Cr₄Co₃AgO₁₂ (Im-3) was studied in PBE+U, where its average volume per atom equals 10.1 Å³ per atom.
W2IrAg (Pmm2) (at 12 GPa) was studied in optB86b-vdW, where its average volume per atom equals 14.8 Å³ per atom.
Pb₂SeTe (R-3m) was studied in GFN1-xTB (tight binding), where its average volume per atom equals 27.9 Å³ per atom.
ReNi₄ (I4/m) was studied in DFT (PBEsol), where its average volume per atom equals 11.1 Å³ per atom.
Within PET-OMAD-S+D3(BJ) (machine-learned potential), Cd2I3Cl (R-3m) (+1.6% biaxial strain in the (0001) plane) is found to have an average volume per atom of 31.3 Å³ per atom.
Within DFT (PBE), NaTl (Fd-3m) is found to have an average volume per atom of 28.3 Å³ per atom. In the lab, NaTl (Fd-3m) shows a volume of 25.97 Å³/atom (diffraction).
Within MACE-MPA-0+D3(BJ) (machine-learned potential), In₂SeS (Pm) is found to have an average volume per atom of 28.6 Å³ per atom.
Within DFT-LDA, CoPt7Ni6 (C2/m) (+0.5% uniaxial strain along [001]) is found to have an average volume per atom of 12.6 Å³ per atom.
Within PET-MAD-S 1.6 (machine-learned potential), PbWO₅ (Pm) is found to have an average volume per atom of 13.8 Å³ per atom.
Within PET-MAD-S 1.6+D3(BJ) (machine-learned potential), GeSiO₄ (Cmmm) (-2% equibiaxial strain in (100)) is found to have an average volume per atom of 8.2 Å³ per atom.
NaAlNb2O6 (P4/mmm) was studied in MACE-MPA-0 (machine-learned potential), where its average volume per atom equals 13.1 Å³ per atom.
Within MACE-MPA-0 (machine-learned potential), PbSnO₃ (Pca2₁) is found to have an average volume per atom of 16.1 Å³ per atom. Experiment gives PbSnO3 (Fd-3m) a volume of 15.39 Å³/atom (diffraction).
Within DFT-LDA, L12 La₃In is found to have an average volume per atom of 30.5 Å³ per atom. In the lab, it shows a volume of 32.88 Å³/atom (diffraction).
Within DFT (PBE), NbTiSiGe (Pmmm) (pressure: 5 GPa) is found to have an average volume per atom of 15.4 Å³ per atom.
Within PET-OMAD-S (machine-learned potential), TaSi5Ge6 (C2) is found to have an average volume per atom of 22.0 Å³ per atom.
Within DFT (PBEsol), Ti2NbVN4 (C2/m) (+3.6% biaxial strain in the (001) plane) is found to have an average volume per atom of 9.9 Å³ per atom.